DFT results

Task: estimate the GGA-PBEsol result for ordered KLi2As0.5Sb0.5 in Pmm2, No. 25.
Answer: transverse wave speed c_T in a polycrystalline solid 2.213 km s⁻¹ and Debye characteristic temperature from elastic data 250.2 K

Q: What does PET-MAD-S 1.6 (machine-learned potential) give for Na2ZnSnCl6 in R3, No. 146?
A: The average volume per atom is 24.9 Å^3/atom.

Task: estimate the DFT-LDA result for Ta5NbS6 in P-31m, No. 162.
Answer: ΔH_f -1.06 eV atom⁻¹

Task: estimate the r²SCAN result for Ga2Al3P4As in Imm2 (+1.2% biaxial strain in the (010) plane).
Answer: length of lattice vector a 3.942 Å, b lattice parameter 3.871 Å, cell parameter along the c axis 27.85 Å, theoretical density 3.275 g cm⁻³, mean distance to the closest neighbouring atom 2.388 Å and shortest As–X distance (X in the first shell) 2.440 Å

Q: What does BLYP give for Sc2Hf2O7 in C2/m, No. 12?
A: The hole effective mass m_h* harmonically averaged over directions is 1.972 mₑ.

Q: What does PET-OMAD-S (machine-learned potential) give for ordered Mg0.25Hg0.75Te in P-43m, No. 215?
A: The mixing energy relative to HgTe and MgTe in the F-43m structure is 10.61 meV per atom.

Q: What does HISS give for CdHg6Te7 in R3m, No. 160 (fixed MgHg6Te7 cell)?
A: The computed E_g is 0.42 eV.

Task: estimate the r²SCAN+rVV10 result for ordered HfSSe0.5Te0.5 in P3m1, No. 156.
Answer: wavenumber of the lowest-lying optical phonon at the Brillouin zone centre (negative if imaginary) 21.25 cm^-1

Q: What does GGA-PBEsol give for Mg6S5Se in C2/m, No. 12?
A: The theoretical density is 2.984 g cm⁻³, the mean distance to the closest neighbouring atom is 2.577 Å, the length of lattice vector a is 6.404 Å, the b lattice parameter is 11.09 Å, the cell parameter along the c axis is 6.402 Å and the β (conventional cell) is 109.5 deg.

Q: What does HSE06+D3(BJ) give for InS in R-3m?
A: The computed E_g is 1.64 eV.
Measurements on InS (Pnnm) find a band gap of 1.9 eV (single crystal, 300 K, optical measurements).

Task: estimate the MACE-MPA-0 (machine-learned potential) result for Ni5PtRh2 in I4/mmm, No. 139.
Answer: B_0 220 GPa

Q: What does HSE give for Zr3PdZn2 in P4/mmm, No. 123 (remark: doubtful: it includes the strain energy of another functional's geometry)?
A: The ΔH_f is -0.39 eV atom⁻¹.

Task: estimate the optPBE-vdW result for LaThSe4Cl4 in C2, No. 5.
Answer: ΔH_f -1.74 eV atom⁻¹

Task: estimate the r²SCAN+D3(BJ)-ATM result for ordered Ba0.25Sr0.25Ca0.5O in P4/mmm, No. 123.
Answer: relative permittivity ε_r (electronic contribution, averaged over directions) 3.655, direction-averaged n(0) 1.912 and extraordinary minus ordinary refractive index 0.000

Task: estimate the HSE result for ordered Mg0.5Zn0.5Hf0.5Ti0.5N2 in P2/m, No. 10.
Answer: computed direct band gap 1.918 eV

Task: estimate the DFT-LDA result for NbCo3S4 in P-43m (remark: not the ground state; doubtful: it includes the strain energy of another functional's geometry).
Answer: ΔH_f -0.48 eV atom⁻¹